Calculated properties

Ga2InY3La3Ge3 (C2, no. 5)
functional: DFT-HSE06
calculated VBM–CBM gap: 0.00 eV

NiCuY2 (P4/mmm, no. 123)
functional: r2SCAN+rVV10
ΔH_f: -0.28 eV per atom

BiCo4In4Sb3 (P-43m, no. 215)
functional: r2SCAN-L
density of electronic states g(E) within roughly 0.4 eV on either side of the Fermi level: 0.810 states/eV per atom

Li3BrI2 (Imm2, no. 44)
functional: DFT-r2SCAN
calculated VBM–CBM gap: 4.88 eV

Co2IrNb (P4/mmm, no. 123), +0.8% biaxial strain in the (110) plane
functional: PET-OMat-S (machine-learned potential)
lowest optical-branch frequency at the BZ center (negative for an imaginary mode): 134.4 1/cm

MnCd2Te3 (P6_3mc, no. 186)
functional: DFT-r2SCAN
remark: not the ground state
lowest optical-branch frequency at the BZ center (negative for an imaginary mode): 18.45 1/cm

BN (P-6m2), at 4.5 GPa
functional: DFT-HSE06
calculated VBM–CBM gap: 5.60 eV
expt.: BN (P-6m2) at ambient pressure: optical gap 6.04 eV (deep-UV cryogenic micro-photoluminescence of the exciton)

WTa7 (Cmmm, no. 65)
functional: SevenNet-l3i5 (machine-learned potential)
lowest optical-branch frequency at the BZ center (negative for an imaginary mode): 75.51 1/cm

Cu3AsSe3S (R3m, no. 160)
functional: HSE12
density of electronic states g(E) within roughly 0.4 eV on either side of the Fermi level: 0.155 states/eV per atom
E_mix (ref. Cu3AsS4 and Cu3AsSe4, both P-43m): 4.919 meV atom⁻¹

Zr4Hf2B3C (C2, no. 5)
functional: HSE12s
average volume per atom: 16.5 Å3/atom

KIBr2 (P6_3/mmc, no. 194)
functional: WC
remark: without LO-TO splitting
highest-frequency Γ mode without LO–TO splitting: 209 1/cm

MgRbSbI6 (P312, no. 149)
functional: PET-OMat-S (machine-learned potential)
ΔH_f: -0.98 eV per atom

CdAg2I4 (I-42m, no. 121), +1.2% biaxial strain in the (100) plane
functional: DFT-r2SCAN
calculated minimum direct band gap: 2.244 eV

In4ZnSb4S (R3m, no. 160)
functional: HISS
electron band mass: 0.07 m_0

Bi3Sr6IBr2 (C2/m, no. 12)
functional: PET-OMat-S (machine-learned potential)
polycrystalline shear wave velocity: 1.474 km s⁻¹
Θ_D (elastic): 142.6 K

MgLu2GeO6 (R-3)
functional: DFT-PBEsol
polarization-averaged long-wavelength refractive index: 2.060
double refraction (n_e − n_o): -0.030

SrAs2Sc2O7 (R32, no. 155)
functional: MACE-MPA-0 (machine-learned potential)
lowest optical-branch frequency at the BZ center (negative for an imaginary mode): -51.66 1/cm

TiCo2Ni (P4/mmm)
functional: r2SCAN+SOC
remark: doubtful
magnetic moment per atom: 0.45 μ_B/atom

Al2GaSb3 (C222_1, no. 20)
functional: rMGGAC
calculated VBM–CBM gap: 1.61 eV

Zn2La3Ba (P4mm, no. 99)
functional: DFT-r2SCAN
average volume per atom: 33.4 Å3/atom

wurtzite-derived Mg2PN3
functional: HSE06+BSE
binding energy E_b of the lowest-energy direct exciton: 0.743 eV
E_opt (first bright exciton): 5.316 eV
BSE refractive index at 589 nm: 2.068

ScSbO4 (C2/m, no. 12)
functional: DFT-r2SCAN
average volume per atom: 13.7 Å3/atom

Zr2NbMoN4 (Pmm2)
functional: DFT (LDA)
density of electronic states g(E) within roughly 0.2 eV on either side of the Fermi level: 0.451 states/eV per atom

Au2LiNaF8 (C2/m, no. 12), +3.6% biaxial strain in the (001) plane, other dimensions held
functional: DFT-HSE06
calculated minimum direct band gap: 4.592 eV
strain energy E_s: 7.877 meV atom⁻¹
mean in-plane stress σ_∥ (positive = tensile): 2.127 GPa

PtTeSe4 (C2/m, no. 12)
functional: rVV10
unit-cell parameter a: 11.91 Å
length of lattice vector b: 3.886 Å
unit-cell parameter c: 6.797 Å
crystallographic density D_x: 6.883 g/cm^3
mean distance to the closest neighbouring atom: 2.631 Å
lattice parameter β (conventional cell): 101.6 deg

Al2Cu2SeSTe2 (C2, no. 5), +3% uniaxial strain along [010]
functional: DFT-PBEsol
remark: doubtful
static dielectric constant ε_0: 11.2

Y2O2BrI (P4mm, no. 99), +2.25% shear strain between [110] and [001]
functional: r2SCAN+D3(BJ)
lowest optical-branch frequency at the BZ center (negative for an imaginary mode): 63.21 1/cm

Ba2Au2Sn (Immm), -3% biaxial strain in the (100) plane
functional: DFT-r2SCAN
average volume per atom: 29.6 Å3/atom

LaCoNiAs2 (I-4m2), -3% uniaxial strain along [001], other dimensions held
functional: DFT-r2SCAN
remark: doubtful: it relaxed to a cell whose proportions differ from the given one's by over 8%
magnetic moment per atom: 0.37 μ_B/atom

TiPtNi2 (P4/mmm)
functional: SOGGA
Θ_D (elastic): 461.6 K

Cu2CoGeSe4 (I-42m), on the lattice of Cu2CoSnSe4
functional: DFT-r2SCAN
magnetic moment per atom: 0.00 μ_B/atom

B11 CuTi
functional: DFT-HSE06
lowest optical-branch frequency at the BZ center (negative for an imaginary mode): 183.4 1/cm